trigonal elemental selenium / PBE+D3(BJ) (remark: without LO-TO splitting) / highest-frequency Γ mode without LO–TO splitting 203 1/cm; vs experiment: highest zone-centre phonon 237 cm⁻¹ (Raman-active A1 mode)
V$_{6}$NiSi [Pm$\bar{3}$, no. 200] / MACE-MPA-0 (machine-learned potential) (remark: without LO-TO splitting) / highest-frequency Γ mode without LO–TO splitting 281 1/cm